First-principles data

Sr3SSe2 [P-3m1], ε = +1% along [1-100], all other strain components zero
functional: HISS
remark: without LO-TO splitting
highest-frequency Γ mode without LO–TO splitting: 237 cm^-1

Hf2MoSb [P4/mmm]
functional: DFT (PBEsol)
remark: without LO-TO splitting
highest-frequency Γ mode without LO–TO splitting: 198 cm^-1

Ba3V2O8 [R-3m], -1% biaxial strain in the (0001) plane
functional: DFT (r2SCAN)
remark: without LO-TO splitting
highest-frequency Γ mode without LO–TO splitting: 872 cm^-1

GeSi6C [P3m1], biaxial ε∥ = +1.5%, (0001) plane
functional: PET-MAD-S 1.6 (machine-learned potential)
remark: without LO-TO splitting
highest-frequency Γ mode without LO–TO splitting: 661 cm^-1

Ga4TeS3 [P3m1]
functional: PET-MAD-S 1.6+D3(BJ) (machine-learned potential)
remark: without LO-TO splitting
highest-frequency Γ mode without LO–TO splitting: 344 cm^-1

MgHgO2 [P63/mmc]
functional: PET-OMAD-S (machine-learned potential)
remark: without LO-TO splitting
highest-frequency Γ mode without LO–TO splitting: 748 cm^-1

lonsdaleite elemental silicon, uniaxial strain ∥ [0001]: -0.5%
functional: DFT (r2SCAN)
remark: without LO-TO splitting
highest-frequency Γ mode without LO–TO splitting: 518 cm^-1
lab value: unstrained Si (4-layer polytype, P63/mmc): highest zone-centre phonon = 516 cm⁻¹ (powder, Raman at room temperature)

BiN2F5 [Immm], [010], [100] shear strain component = +1.2%
functional: rVV10
remark: doubtful: the differences between the cells may be largely numerical noise or rounding; without LO-TO splitting
highest-frequency Γ mode without LO–TO splitting: 2320 cm^-1

La2Sn2S3OCl2 [Pm], on the lattice of La2Pb2S3OCl2
functional: DFT (PBEsol)
remark: without LO-TO splitting
highest-frequency Γ mode without LO–TO splitting: 426 cm^-1

MgLa2GeO6 [R-3], at p = 10 GPa
functional: PET-OMAD-S (machine-learned potential)
remark: without LO-TO splitting
highest-frequency Γ mode without LO–TO splitting: 752 cm^-1

Mg2Hg2Se3Te [P3m1]
functional: DFT (PBEsol)
remark: without LO-TO splitting
highest-frequency Γ mode without LO–TO splitting: 302 cm^-1

MnCo3 [Pm-3m]
functional: DFT (PBEsol)
remark: without LO-TO splitting
highest-frequency Γ mode without LO–TO splitting: 286 cm^-1

Zr2SnSe3Te3 [P3m1], at the lattice parameters of Zr2TiSe3Te3
functional: rVV10
remark: without LO-TO splitting
highest-frequency Γ mode without LO–TO splitting: 240 cm^-1

Cd2HfO4 [C2/m], +2.25% biaxial strain in the (001) plane
functional: PET-MAD-S 1.6 (machine-learned potential)
remark: without LO-TO splitting
highest-frequency Γ mode without LO–TO splitting: 683 cm^-1

Mo3S3Se2Te [P3m1]
functional: PET-OMAD-S+D3(BJ) (machine-learned potential)
remark: without LO-TO splitting
highest-frequency Γ mode without LO–TO splitting: 442 cm^-1

MgCdHg2Se4 [I-42m], uniaxial strain ∥ [100]: +1.6%
functional: hybrid DFT (HSE06)
remark: without LO-TO splitting
highest-frequency Γ mode without LO–TO splitting: 271 cm^-1

V3Ru2Ir [C2/m], on the lattice of V3Co2Ir
functional: PET-OMat-S (machine-learned potential)
remark: without LO-TO splitting
highest-frequency Γ mode without LO–TO splitting: 314 cm^-1

CsInI2 [C2/c]
functional: DFT (r2SCAN)
remark: without LO-TO splitting
highest-frequency Γ mode without LO–TO splitting: 84 cm^-1

ZnS (zinc(II) sulfide) [P3m1], biaxial ε∥ = +1.6%, (0001) plane
functional: DFT (PBEsol)
remark: without LO-TO splitting
highest-frequency Γ mode without LO–TO splitting: 332 cm^-1
lab value: unstrained ZnS (F-43m): highest zone-centre phonon = 278 cm⁻¹ (at 16 K, by Raman scattering)

Mo3W5 [C2]
functional: DFT (PBEsol)
remark: without LO-TO splitting
highest-frequency Γ mode without LO–TO splitting: 268 cm^-1

MoCu3 [Fm-3m]
functional: DFT (PBEsol)
remark: without LO-TO splitting
highest-frequency Γ mode without LO–TO splitting: 233 cm^-1

BaSe2S [Cc]
functional: DFT-LDA
remark: doubtful: it relaxed to a cell whose proportions differ from the given one's by over 8%; without LO-TO splitting
highest-frequency Γ mode without LO–TO splitting: 287 cm^-1

Sr2Pd3In [R-3m], at the lattice parameters of Ca2Pd3In
functional: MACE-MPA-0 (machine-learned potential)
remark: without LO-TO splitting
highest-frequency Γ mode without LO–TO splitting: 223 cm^-1

Hf2Ti2O [P4/mmm], ε = +2% along [110], all other strain components zero
functional: hybrid DFT (HSE06)
remark: without LO-TO splitting
highest-frequency Γ mode without LO–TO splitting: 471 cm^-1

LaNaO2 [R-3m], at the lattice parameters of LaCuO2
functional: DFT (PBEsol)
remark: without LO-TO splitting
highest-frequency Γ mode without LO–TO splitting: 713 cm^-1

NaAg4Cl5 [I4/mmm], uniaxial strain ∥ [001]: +0.75%
functional: DFT (r2SCAN)
remark: without LO-TO splitting
highest-frequency Γ mode without LO–TO splitting: 195 cm^-1

SrY2F8 [C2/m]
functional: PET-MAD-S 1.6 (machine-learned potential)
remark: without LO-TO splitting
highest-frequency Γ mode without LO–TO splitting: 457 cm^-1

Li2LaInO4 [I-42m]
functional: r²SCAN+D3(BJ)-ATM
remark: without LO-TO splitting
highest-frequency Γ mode without LO–TO splitting: 550 cm^-1

BeZn3Te4 [P-4m2], +2.4% biaxial strain in the (100) plane
functional: DFT (PBEsol)
remark: without LO-TO splitting
highest-frequency Γ mode without LO–TO splitting: 446 cm^-1

NaAgF2 [P21/m], uniaxial strain ∥ [100]: +2%
functional: DFT (r2SCAN)
remark: without LO-TO splitting
highest-frequency Γ mode without LO–TO splitting: 314 cm^-1

CdPb2S3 [Immm], biaxial ε∥ = +0.8%, (001) plane
functional: DFT (r2SCAN)
remark: without LO-TO splitting
highest-frequency Γ mode without LO–TO splitting: 234 cm^-1

AgTeF6 [Fm-3m], biaxial ε∥ = +0.8%, (111) plane
functional: PET-MAD-S 1.6 (machine-learned potential)
remark: without LO-TO splitting
highest-frequency Γ mode without LO–TO splitting: 452 cm^-1